Q: What does MACE-MPA-0+D3(BJ) (machine-learned potential) give for CsCuSe (space group Cmcm, no. 63) (+2.4% axial strain in the [100] direction)?
A: The lowest optical phonon frequency at Γ (imaginary shown as negative) is 17.61 cm-1.

Task: estimate the r²SCAN result for Ba2BiTaO6 (space group R-3, no. 148) ((10-10) biaxial strain, ε = -2%) (remark: doubtful: the cells may differ in a second way, such as a distortion that only some of them made, so their differences needn't come from the stated change).
Answer: theoretical band gap 2.60 eV
In the lab, Ba2BiTaO6 (R-3) shows a band gap of 3.2 eV (film, 40 nm, optical absorption).